Calculated properties

| Crystal | Symmetry | Case | measured | Theory | Remark | Result |
|---|---|---|---|---|---|---|
| HgTlInSnBr4 | Cm, #8 | - | - | GGA-PBEsol | - | min. optical phonon freq. at Γ (imag. as negative) 16.63 1/cm; orientationally averaged electronic relative permittivity εr,∞ 7.650; n_avg (long-wavelength limit, mean over directions) 2.766 |
| Ga5Al2As4Sb3 | R3m | -1% biaxial strain in the (10-10) plane | - | GGA-PBEsol | - | average volume per atom 25 A^3/atom |
| Mg2HfZrN4 | P2/m, #10 | - | - | r²SCAN | - | harmonic mean of the directional hole effective masses 0.482 mₑ |
| ilmenite CdSnO3 | - | - | - | r²SCAN | - | min. optical phonon freq. at Γ (imag. as negative) 108.7 1/cm; orientationally averaged electronic relative permittivity εr,∞ 4.330; n_avg (long-wavelength limit, mean over directions) 2.081 |
| HfNbMo2N4 | P2/m, #10 | - | - | GGA-PBEsol | - | DOS within ~0.2 eV of EF 0.407 states/eV per atom; GH 193.5 GPa; modulus of elasticity (Hill average) 486.4 GPa; Poisson's ratio from the Hill-averaged bulk and shear moduli 0.257; longitudinal acoustic velocity (polycrystalline average) 7.566 km s⁻¹; aggregate shear-wave velocity VS 4.327 km s⁻¹ |
| IrAg2Cu3 | P2/m, #10 | - | - | GGA-PBEsol | - | DOS within ~0.2 eV of EF 0.599 states/eV per atom |
| HfGe5N8 | I-4 | - | - | MS-PBEl | - | formation energy -0.1 eV atom⁻¹ |
| NbPt | P4/nmm | - | - | HSEsol | - | average volume per atom 16 A^3/atom |
| AuCu | Pmmn | - | AuCu (P4/mmm): volume 14.39 Å³/atom (diffraction) | optB88-vdW | doubtful: it relaxed to a cell whose proportions differ from the given one's by over 8% | average volume per atom 15 A^3/atom |
| BaCN2 | R-3m | - | BaCN2 (orthorhombic, Pn21a or Pnma): density 3.11 g/cm³ (single crystal, X-ray density, X-ray diffraction) | r²SCAN | - | calculated density 3.603 g/cm³; mean nearest-neighbour (NN) spacing 1.629 Å; length of lattice vector a 4.299 Å; lattice parameter c 15.32 Å; average nearest-neighbor distance at the 6-coordinate Ba site 2.811 Å |
| In2GaAsSb2 | I-4m2, #119 | - | - | GGA-PBEsol | - | min. optical phonon freq. at Γ (imag. as negative) 43.23 1/cm |
| Zr3S3SeTe2 | Cm | +3% biaxial strain in the (001) plane | - | HSE06+D3(BJ) | - | calculated energy band gap 0.7 eV |
| Zn4GeSe5 | I4 | - | - | GGA-PBEsol | - | min. optical phonon freq. at Γ (imag. as negative) 70.20 1/cm |
| WCu2Ag | P4/mmm, #123 | - | - | HSE | - | DOS within ~0.2 eV of EF 0.316 states/eV per atom; mean Fermi velocity ⟨vF⟩ 6.370 10⁵ m/s; GH 52.27 GPa; modulus of elasticity (Hill average) 141.0 GPa; C11 310.2 GPa; C12 85.86 GPa |
| InPtAl5 | P4/mmm, #123 | - | - | GGA-PBEsol | - | min. optical phonon freq. at Γ (imag. as negative) 50.53 1/cm |
| WPt2Al | P4/mmm, #123 | - | - | HSE | doubtful: it includes the strain energy of another functional's geometry | formation energy -0.6 eV atom⁻¹ |
| Ti3Cu4 | I4/mmm | - | - | PET-OMat-S (machine-learned potential) | without LO-TO splitting | highest-frequency Γ mode without LO–TO splitting 318 1/cm |
| LaIrGa3 | I4mm, #107 | - | - | GGA-PBEsol | - | min. optical phonon freq. at Γ (imag. as negative) 61.80 1/cm |
| Ti3Cu2 | I4/mmm, #139 | 2 GPa | - | r²SCAN | - | min. optical phonon freq. at Γ (imag. as negative) 154.9 1/cm |
| BaInAu2Zn | I-4m2, #119 | - | - | GGA-PBEsol | - | formation energy -0.5 eV atom⁻¹ |
| Ti3GaN | P4/mbm, #127 | - | - | GGA-PBEsol | - | bulk elastic modulus 178 GPa |
| Ag4Cl3Br | I-42m | -1.5% uniaxial strain along [001] | - | r²SCAN | - | E_strained − E_unstrained 0.020 meV per atom; applied uniaxial stress (σ > 0 for tension) -0.015 GPa |
| TaNbV3 | Cm, #8 | 9 GPa | - | r²SCAN | - | average volume per atom 15 A^3/atom |
| Pt2CdGa | P4/mmm, #123 | - | - | mBEEF | - | DOS within ~0.2 eV of EF 0.290 states/eV per atom |